Computed values

orthorhombic TaNb2V2Mo [Cmmm, orthorhombic] / HSE (remark: without LO-TO splitting) / top zone-centre optical mode: 252 1/cm
orthorhombic MgTiZnGa [Pmmm, orthorhombic] / r²SCAN+SOC / density of electronic states g(E) within roughly 0.2 eV on either side of the Fermi level: 0.429 states/eV per atom / ⟨vF⟩: 4.575 10⁵ m/s
CaAgGaSe2S [P1] / GW (G₀W₀@r²SCAN) / theoretical VBM–CBM gap: 2.4 eV
InGa4P2Sb3 [R3m] / r²SCAN / a-axis lattice constant: 4.213 Å / lattice parameter c: 51.61 Å / D_calc: 5.155 g/cc / mean nearest-neighbor separation: 2.498 Å / minimum first-shell distance around In: 2.574 Å / largest In–ligand distance in the first coordination shell: 2.835 Å
orthorhombic KInSe [Cmcm, orthorhombic] / GGA-PBEsol (remark: without LO-TO splitting) / top zone-centre optical mode: 186 1/cm
GaAlN2 [P4/mmm], +2% biaxial strain in the (100) plane, other dimensions held / HSE06+BSE / BSE refractive index at 589 nm: 2.597
orthorhombic SbNbO4 [Cmc2_1, orthorhombic] / r²SCAN / volume: 14 Å^3/atom; vs experiment: SbNbO4 (Pna21): volume = 13.47 Å³/atom (diffraction)
trigonal TiMnTe4 [P-3m1, trigonal], pressure: 0.5 GPa / LDA / net spin moment: 0.4 μ_B/atom
orthorhombic Cd2TiSe2S2 [Fmm2, orthorhombic] / PET-OMAD-S (machine-learned potential) / lowest zone-center optical phonon frequency (negative if imaginary): 42.51 1/cm
rhombohedral V4Mo [R-3m, rhombohedral], pressure: 16 GPa / HSE / density of electronic states g(E) within roughly 0.2 eV on either side of the Fermi level: 0.910 states/eV per atom
MoCdInF6 [P312] / vdW-DF-cx / net spin moment: 0.3 μ_B/atom
TaW5 [Cmmm], -1.2% uniaxial strain along [001] / r²SCAN / a-axis lattice constant: 4.525 Å / b: 9.601 Å / lattice parameter c: 4.450 Å / D_calc: 18.90 g/cc / mean nearest-neighbor separation: 2.731 Å / minimum first-shell distance around Ta: 2.748 Å
Fr3YF6 [I4/m] / PET-MAD-S 1.6+D3(BJ) (machine-learned potential) / volume: 25 Å^3/atom
tetragonal CaIn2Se4 [I422, tetragonal] / r²SCAN / volume: 28 Å^3/atom
Ba3SrHf4O12 [Amm2], +3.6% biaxial strain in the (001) plane / HSE / theoretical direct band gap: 4.933 eV
rhombohedral ScAl2CNO [R-3m, rhombohedral], +1.5% uniaxial deformation along [11-20] / r²SCAN / volume: 11 Å^3/atom